First-principles data

compound; symmetry; system; measured; method; cell volume per atom [Å³/atom]
Zn₃Se₂Te; Imm2; -; -; SevenNet-l3i5 (machine-learned potential); 25.5
wurtzite zinc telluride; -; under 4 GPa; ZnTe (P63mc) at ambient pressure: volume 27.59 Å³/atom (diffraction); MACE-MPA-0 (machine-learned potential); 27.8